Simulation summary

ZnGa₂SiAs₄ in I4̄2m, #121, +2% biaxial strain in the (100) plane, other dimensions held
functional: PET-OMAD-S (machine-learned potential)
remark: without LO-TO splitting
highest phonon wavenumber at q = 0 (without LO–TO splitting): 357 1/cm

Na2HgSiSe4 in I-42m
functional: DFT-PBEsol
remark: without LO-TO splitting
highest phonon wavenumber at q = 0 (without LO–TO splitting): 389 1/cm

Ba₂HfZrP₄ in P2/m, #10
functional: DFT-HSE06
remark: without LO-TO splitting
highest phonon wavenumber at q = 0 (without LO–TO splitting): 319 1/cm

In4AlN5 in Imm2, -1.2% uniaxial strain along [010]
functional: GFN1-xTB (tight binding)
remark: without LO-TO splitting
highest phonon wavenumber at q = 0 (without LO–TO splitting): 485 1/cm

In₃GaP₃Sb in R3m, #160, -1.5% uniaxial strain along [1-100]
functional: DFT-PBEsol
remark: without LO-TO splitting
highest phonon wavenumber at q = 0 (without LO–TO splitting): 348 1/cm

magnesium nitride (Mg₃N₂) in P6₃/mmc, #194
functional: HSE12
remark: without LO-TO splitting
highest phonon wavenumber at q = 0 (without LO–TO splitting): 706 1/cm

PbSnTe₂ in R3m, #160, +2.4% uniaxial strain along [1-100]
functional: DFT-r2SCAN
remark: without LO-TO splitting
highest phonon wavenumber at q = 0 (without LO–TO splitting): 137 1/cm
measured: unstrained Pb0.5Sn0.5Te (alloy, cubic rocksalt, Fm-3m): highest zone-centre phonon = 29.04 cm⁻¹ (5 K, inelastic neutron scattering)

Hf₂PtSe₆ in P3̄m1, #164
functional: r²SCAN+D3(BJ)
remark: without LO-TO splitting
highest phonon wavenumber at q = 0 (without LO–TO splitting): 235 1/cm

Ga4AlAs3N2 in C2, at 4 GPa
functional: DFT-PBEsol
remark: without LO-TO splitting
highest phonon wavenumber at q = 0 (without LO–TO splitting): 621 1/cm

infinite-layer SrCuO2 in P4/mmm, +2.25% shear strain between [110] and [001]
functional: DFT-PBEsol
remark: without LO-TO splitting
highest phonon wavenumber at q = 0 (without LO–TO splitting): 518 1/cm
measured: unstrained SrCuO2 (Cmcm): highest zone-centre phonon = 580 cm⁻¹ (single crystal, polarized far-infrared reflectivity fit)

MgB₂GeN₄ in I4̄2m, #121, +2.4% uniaxial strain along [100]
functional: DFT-PBEsol
remark: without LO-TO splitting
highest phonon wavenumber at q = 0 (without LO–TO splitting): 914 1/cm

CuYTe₂ in R3m, #160, on the lattice of CuInTe2
functional: DFT-r2SCAN
remark: without LO-TO splitting
highest phonon wavenumber at q = 0 (without LO–TO splitting): 239 1/cm

InAlB2P4 in Pmm2
functional: DFT-HSE06
remark: without LO-TO splitting
highest phonon wavenumber at q = 0 (without LO–TO splitting): 677 1/cm

InGa₂Al₂Sb₅ in I4̄m2, #119
functional: DFT-r2SCAN
remark: without LO-TO splitting
highest phonon wavenumber at q = 0 (without LO–TO splitting): 335 1/cm

Ti₂ZnN in P6₃/mmc, #194, +2% biaxial strain in the (0001) plane, other dimensions held
functional: DFT-r2SCAN
remark: without LO-TO splitting
highest phonon wavenumber at q = 0 (without LO–TO splitting): 579 1/cm

Sr₂InO₃H in I4mm, #107
functional: MACE-MPA-0 (machine-learned potential)
remark: without LO-TO splitting
highest phonon wavenumber at q = 0 (without LO–TO splitting): 921 1/cm

ScAs₃Se₆ in R3m, #160
functional: r²SCAN+D3(BJ)
remark: without LO-TO splitting
highest phonon wavenumber at q = 0 (without LO–TO splitting): 302 1/cm

Ti₄Co₇Ni in P2/m, #10, at 10 GPa
functional: CHGNet 0.3.0 (machine-learned potential)
remark: without LO-TO splitting
highest phonon wavenumber at q = 0 (without LO–TO splitting): 394 1/cm

Ba₂HfZrO₆ in Fm3̄m, #225
functional: DFT-PBEsol
remark: without LO-TO splitting
highest phonon wavenumber at q = 0 (without LO–TO splitting): 804 1/cm

WC-type ruthenium monoboride, +2% biaxial strain in the (10-10) plane
functional: DFT-HSE06
remark: without LO-TO splitting
highest phonon wavenumber at q = 0 (without LO–TO splitting): 514 1/cm

IrNi5 in Cmmm, -2.25% biaxial strain in the (010) plane
functional: SevenNet-l3i5 (machine-learned potential)
remark: without LO-TO splitting
highest phonon wavenumber at q = 0 (without LO–TO splitting): 284 1/cm

Sb₄AlP₄As in I4̄m2, #119
functional: PET-OMAD-S (machine-learned potential)
remark: without LO-TO splitting
highest phonon wavenumber at q = 0 (without LO–TO splitting): 411 1/cm

Co₂AlGe₂ in P3̄m1, #164
functional: DFT-r2SCAN
remark: without LO-TO splitting
highest phonon wavenumber at q = 0 (without LO–TO splitting): 360 1/cm

NbMo₂ in Cmme, #67
functional: PET-OMat-S (machine-learned potential)
remark: without LO-TO splitting
highest phonon wavenumber at q = 0 (without LO–TO splitting): 245 1/cm

Ba3O2Se in P-3m1
functional: DFT-PBEsol
remark: without LO-TO splitting
highest phonon wavenumber at q = 0 (without LO–TO splitting): 340 1/cm

V₃Au₂ in I4/mmm, #139
functional: DFT-PBEsol
remark: without LO-TO splitting
highest phonon wavenumber at q = 0 (without LO–TO splitting): 318 1/cm

Ba₂GeSe₄ in Ama2, #40
functional: DFT-r2SCAN
remark: without LO-TO splitting
highest phonon wavenumber at q = 0 (without LO–TO splitting): 278 1/cm

MoPt₂ in Immm, #71, -0.5% uniaxial strain along [100]
functional: DFT-r2SCAN
remark: without LO-TO splitting
highest phonon wavenumber at q = 0 (without LO–TO splitting): 181 1/cm

Rb2TaNbO6 in Imm2
functional: MACE-MPA-0 (machine-learned potential)
remark: without LO-TO splitting
highest phonon wavenumber at q = 0 (without LO–TO splitting): 842 1/cm

Ba₂La₂Ag₂SeS₅ in Cm, #8, on the lattice of Sr2La2Ag2SeS5
functional: DFT-PBEsol
remark: without LO-TO splitting
highest phonon wavenumber at q = 0 (without LO–TO splitting): 303 1/cm

La₂RhPd in Amm2, #38
functional: DFT-PBEsol
remark: doubtful: two programs disagree under PBEsol; without LO-TO splitting
highest phonon wavenumber at q = 0 (without LO–TO splitting): 134 1/cm

CdZn₄S₄Se in I4̄m2, #119
functional: DFT-r2SCAN
remark: without LO-TO splitting
highest phonon wavenumber at q = 0 (without LO–TO splitting): 324 1/cm